According to RPBE, the (010) surface of Sc4P3Se (Cmmm) has an Ead of N using RPBE of 0.64 eV.
According to r²SCAN+rVV10, Ag8Cd4TiSi3Te8Se8 (C2) has a mean atomic volume of 28.1 Å^3/atom.
According to r²SCAN with the RPA's correction, a neutral O vacancy in Ag2InGaO4 (P2/m) has a formation energy of a neutral O vacancy including the random phase approximation correction of 3.60 eV.
According to r²SCAN, Fe6AlGe (R-3m) has a specific surface energy of the easiest face in its most favourable termination of 1.09 J/m^2 and a WF of the most easily formed facet in its most stable termination of 4.77 eV.
At the r²SCAN level, Pb2Bi2Se5 (P-3m1) shows an electronic contribution to the dielectric constant from r2SCAN of 16.42.
According to r²SCAN, the (100) surface of Ti6PtZn (Pm-3) (remark: on the Ti2Zn side of (100)) has a r2SCAN activation energy for N2 dissociation from the gas phase of 0.00 eV.
According to r²SCAN+rVV10, Ag16Sn7WSe16S8 (Pm) has a mean atomic volume of 25.8 Å^3/atom.
According to HSE06, as a correction to r²SCAN+rVV10, the (110) surface of Cd3BeTe4 (P-43m) has an ionisation potential at the HSE06 level of 5.71 eV and an electron affinity (EA) from the HSE06 hybrid functional of 3.45 eV.
According to HSE, CeHf3O8 (P-1) has a mean atomic volume of 12.2 Å^3/atom.
At the r²SCAN level, Cu3VS4 (I-42m) shows a mean atomic volume of 17.7 Å^3/atom. As measured, Cu3VS4 (P-43m) has a volume of 19.59 Å³/atom (diffraction).
At the r²SCAN+U level, the (11-20) surface of ilmenite-type manganese titanate (on: cation) shows an Ead of NH3 on a metal(loid) cation of -1.17 eV.
According to band alignment (HSE06, as a correction to r²SCAN+rVV10), the (110) surface of CuInTe2 (I-42d) (atoms: as cut, against: water) has a band-edge margin for hydrogen production at pH 7 with the HSE06 hybrid functional of 0.14 eV, a HSE06 driving force for water oxidation at pH 7 of -0.35 eV and a HSE06 minimum band-edge margin for overall water splitting at neutral pH of -0.35 eV.
According to r²SCAN, the (10-11) surface of Hf2ZnN (P6_3/mmc) has a work function φ of 3.76 eV.
At the r²SCAN level, the (110) surface of Na4WO5 (P-1) shows an ionization potential of 4.85 eV.
According to r²SCAN+rVV10, PtGeTe (P2_13) has a density of 10.64 g/cc, an energy above the convex hull of competing phases of 24 meV/atom and an energy of cohesion of 4.71 eV/atom.
At the r²SCAN level, Mg2Pd5Sb (Pbam) shows a mean atomic volume of 15.9 Å^3/atom.